At the PBE+D3(BJ) level, Cu₃PSb [Pmm2] shows an electronic density of states near the Fermi level (within about 0.2 eV) of 0.342 states/eV per atom. According to PBEsol, ZrTaSi₂ [P4/mmm] has an electronic density of states near the Fermi level (within about 0.2 eV) of 0.535 states/eV per atom and an avg. Fermi velocity v_F of 4.449 10⁵ m/s. According to r2SCAN, full-Heusler VMn₂Al (remark: doubtful) has an electronic density of states near the Fermi level (within about 0.2 eV) of 0.406 states/eV per atom, an avg. Fermi velocity v_F of 4.466 10⁵ m/s, a spin polarization near E_F of 16.01 % and a largest atomic spin magnetic moment of 3.293 Bohr magnetons. In the lab, it shows an ordered moment of 1.5 μB (for Mn, give or take 0.3, by neutron diffraction). At the PBE level, α-Mg (+3% biaxial strain in the (10-10) plane, other dimensions held) shows an electronic density of states near the Fermi level (within about 0.2 eV) of 0.426 states/eV per atom, an E_strained − E_unstrained of 11.07 meV/atom and a mean in-plane normal stress in the tension-positive convention of 2.223 GPa. According to PBEsol, ZrHfSiN [R3m] has an electronic density of states near the Fermi level (within about 0.2 eV) of 0.443 states/eV per atom and an avg. Fermi velocity v_F of 5.775 10⁵ m/s. According to PBEsol, Pt2Si [P-62m] (-4.5% biaxial strain in the (0001) plane) has an electronic density of states near the Fermi level (within about 0.2 eV) of 0.217 states/eV per atom, an E_strained − E_unstrained of 43.50 meV/atom and a mean in-plane normal stress in the tension-positive convention of -11.22 GPa. At the PBE level, C15 HfZn₂ shows an electronic density of states near the Fermi level (within about 0.2 eV) of 1.159 states/eV per atom. According to PBEsol+U, GdOs₂Si₂ [I4/mmm] has an electronic density of states near the Fermi level (within about 0.2 eV) of 0.557 states/eV per atom, a spin polarization near E_F of -8.37 % and a largest atomic spin magnetic moment of 7.064 Bohr magnetons. According to WC, Rb2Cu3S4 [Fmmm] has an electronic density of states near the Fermi level (within about 0.2 eV) of 0.904 states/eV per atom. According to PBE, PdNi₇ [Pmmm] (+0.75% biaxial strain in the (001) plane) has an electronic density of states near the Fermi level (within about 0.2 eV) of 1.697 states/eV per atom, a spin polarization near E_F of -80.05 %, a largest atomic spin magnetic moment of 0.682 Bohr magnetons, an E_strained − E_unstrained of 1.186 meV/atom and a mean in-plane normal stress in the tension-positive convention of 2.372 GPa. According to SCAN, ScHfCo₄ [F-43m] has an electronic density of states near the Fermi level (within about 0.2 eV) of 1.028 states/eV per atom. According to r2SCAN, TaN [P6₃/mmc] (-4.5% biaxial strain in the (0001) plane) has an electronic density of states near the Fermi level (within about 0.2 eV) of 0.170 states/eV per atom, an avg. Fermi velocity v_F of 6.384 10⁵ m/s, an E_strained − E_unstrained of 121.4 meV/atom and a mean in-plane normal stress in the tension-positive convention of -43.48 GPa.